Computed values

Compound; Space group; System; Method; Result; measured
Zr3SSe5; P3m1; at 4 GPa; r2SCAN+D3(BJ); "lattice constant a 3.699 Å; lattice constant c 17.39 Å; density 5.645 g/cm³; mean distance to the nearest neighbour 2.635 Å; shortest distance from Zr to its first shell of neighbours 2.544 Å; longest distance from Zr to its first shell of neighbours 2.673 Å"; -
4H-SiC; No. 186; initial structure: P63mc; r²SCAN; "lattice constant a 3.077 Å; lattice constant c 10.07 Å; density 3.225 g/cm³; mean distance to the nearest neighbour 1.884 Å; shortest distance from Si to another atom 1.883 Å"; a = 3.081, c = 10.085 Å (4H), density = 3.21 g/cm³ (4H)
ScCuSi; P63/mmc; -; r²SCAN; "lattice constant a 4.037 Å; lattice constant c 6.749 Å; density 4.761 g/cm³; mean distance to the nearest neighbour 2.513 Å; shortest distance from Sc to its first shell of neighbours 2.878 Å; longest distance from Sc to its first shell of neighbours 2.878 Å"; ScCuSi (TiNiSi type, Pnma): density = 4.81 g/cm³ (X-ray density, X-ray diffraction)
rhombohedral NaBiTe2; No. 166; -; r²SCAN; "lattice constant a 4.483 Å; lattice constant c 22.76 Å; density 6.126 g/cm³; mean distance to the nearest neighbour 3.183 Å; mean distance from Bi to its 6 nearest neighbours 3.156 Å"; -
rhombohedral Sn2HfSiO6; No. 146; (0001) plane strained biaxially by -2%; r2SCAN+rVV10; "lattice constant a 4.964 Å; lattice constant c 20.81 Å; density 6.058 g/cm³; mean distance to the nearest neighbour 1.883 Å; shortest distance from Sn to its first shell of neighbours 2.121 Å; longest distance from Sn to its first shell of neighbours 2.125 Å"; -
rhombohedral Sc6TeS12; No. 148; -; PBEsol; "lattice constant a 11.23 Å; lattice constant c 10.56 Å; density 3.377 g/cm³; mean distance to the nearest neighbour 2.534 Å"; -
A15 Mo3Ir; -; -; r²SCAN; "lattice constant a 4.967 Å; density 13.01 g/cm³; mean distance to the nearest neighbour 2.557 Å; shortest distance from Ir to its first shell of neighbours 2.776 Å; longest distance from Ir to its first shell of neighbours 2.776 Å"; a = 4.959 Å (A15)
MgMo2O4; Fd-3m; -; r²SCAN; "lattice constant a 8.523 Å; density 6.013 g/cm³; mean distance to the nearest neighbour 1.942 Å"; -
orthorhombic Mo2CoB2; No. 71; (001) plane strained biaxially by -0.5%; r²SCAN; "lattice constant a 3.139 Å; lattice constant b 4.515 Å; lattice constant c 7.101 Å; density 8.990 g/cm³; mean distance to the nearest neighbour 2.080 Å; shortest distance from B to its first shell of neighbours 1.857 Å"; Mo2CoB2 (Immm): a = 3.166, b = 4.568, c = 7.091 Å (powder XRD, on the paper's own axes)
LiNbO3-type LiTaO3; -; (0001) plane strained biaxially by +4.5%; r²SCAN; "lattice constant a 5.368 Å; lattice constant c 13.49 Å; density 6.982 g/cm³; mean distance to the nearest neighbour 1.983 Å; shortest distance from O to its first shell of neighbours 1.928 Å; longest distance from O to its first shell of neighbours 2.303 Å"; "unstrained LiTaO3 (R3c): a = 5.154, c = 13.781 Å (single crystal, 298 K, congruent composition); unstrained LiTaO3 (trigonal, R3c): density = 7.45 g/cm³ (single crystal, 298 K)"
cubic CsK3AuCl3; No. 221; (111) plane strained biaxially by -3%; r²SCAN; "lattice constant a 6.575 Å; density 3.243 g/cm³; mean distance to the nearest neighbour 3.287 Å; shortest distance from Cl to its first shell of neighbours 3.287 Å; longest distance from Cl to its first shell of neighbours 3.287 Å; strain normal to the (111) plane 3.418 %"; -
orthorhombic ordered In0.6Al0.4P0.6As0.4; No. 44; (001) plane strained biaxially by -2%; HSE06; "lattice constant a 4.016 Å; lattice constant b 4.026 Å; lattice constant c 29.69 Å; density 4.436 g/cm³; mean distance to the nearest neighbour 2.475 Å; shortest distance from P to its first shell of neighbours 2.391 Å"; -
Mg3CdTe4; P-43m; at 4 GPa; r²SCAN; "lattice constant a 6.300 Å; density 4.620 g/cm³; mean distance to the nearest neighbour 2.721 Å; shortest distance from Te to its first shell of neighbours 2.714 Å; longest distance from Te to its first shell of neighbours 2.770 Å; change in volume -8.276 %"; -
orthorhombic Ag2S; No. 63; -; PBEsol; "lattice constant a 4.653 Å; lattice constant b 6.933 Å; lattice constant c 7.211 Å; density 7.076 g/cm³; mean distance to the nearest neighbour 2.418 Å"; Ag2S (acanthite, P21/c): density = 7.22 g/cm³
trigonal MgCdHg4Te6; No. 156; (0001) plane strained biaxially by +0.5%; r²SCAN; "lattice constant a 4.663 Å; lattice constant c 22.55 Å; density 6.666 g/cm³; mean distance to the nearest neighbour 2.838 Å; shortest distance from Te to its first shell of neighbours 2.808 Å; longest distance from Te to its first shell of neighbours 2.866 Å"; -
orthorhombic Ca2SnTe3; No. 71; [010] axis strained uniaxially by +1%; r²SCAN; "lattice constant a 4.514 Å; lattice constant b 6.449 Å; lattice constant c 13.60 Å; density 4.879 g/cm³; mean distance to the nearest neighbour 3.196 Å; shortest distance from Sn to its first shell of neighbours 3.207 Å"; -